DFT results

compound	space group	system	functional	remark	result	measured
YTaBr7Cl	P1	-	PBE+D3(BJ)	-	lattice parameter a 6.507 angstrom; b-axis length 6.560 angstrom; unit cell dimension c 7.788 angstrom; crystallographic density D$_x$ 4.467 g cm⁻³; mean nearest-neighbour distance 2.536 angstrom	-
Ag$_2$F$_{12}$HfMo	Cmmm, No. 65	at 3 gigapascals	rev-vdW-DF2	-	lattice parameter a 7.107 angstrom; b-axis length 6.876 angstrom; unit cell dimension c 9.137 angstrom; crystallographic density D$_x$ 5.342 g cm⁻³; mean nearest-neighbour distance 1.964 angstrom; shortest center-to-vertex distance in the Ag coordination polyhedron 2.239 angstrom	-
Hg$_2$Te$_3$Zn	Imm2, No. 44	(010) plane strained biaxially by +0.75%	DFT-LDA	-	lattice parameter a 4.471 angstrom; b-axis length 13.22 angstrom; unit cell dimension c 6.345 angstrom; crystallographic density D$_x$ 7.519 g cm⁻³; mean nearest-neighbour distance 2.668 angstrom; shortest center-to-vertex distance in the Zn coordination polyhedron 2.599 angstrom	-
Ga$_4$HgS$_8$Zn	C2, No. 5	-	DFT (PBE)	-	lattice parameter a 12.43 angstrom; b-axis length 5.263 angstrom; unit cell dimension c 10.52 angstrom; crystallographic density D$_x$ 4.262 g cm⁻³; mean nearest-neighbour distance 2.340 angstrom; interaxial angle β in the conventional cell 114.9 deg	-
AsFe$_5$Sn$_2$	Pbam, No. 55	-	DFT (PBE)	-	lattice parameter a 5.293 angstrom; b-axis length 10.26 angstrom; unit cell dimension c 4.245 angstrom	-
CoPt2Ni	Cmmm	-0.75% biaxial strain in the (100) plane	DFT (PBEsol)	not the ground state	lattice parameter a 5.391 angstrom; b-axis length 7.113 angstrom; unit cell dimension c 2.664 angstrom; crystallographic density D$_x$ 16.51 g cm⁻³; mean nearest-neighbour distance 2.599 angstrom; shortest center-to-vertex distance in the Pt coordination polyhedron 2.599 angstrom	-
CGd$_6$Mg$_{23}$	Fm$\bar{3}$m, No. 225	-	PBE+U	-	lattice parameter a 14.29 angstrom	a = 14.32 Å (298 K, diffraction)
P$_6$RuV	P$\bar{1}$, No. 2	-	DFT (PBE)	-	lattice parameter a 5.903 angstrom; b-axis length 6.026 angstrom; unit cell dimension c 8.245 angstrom	-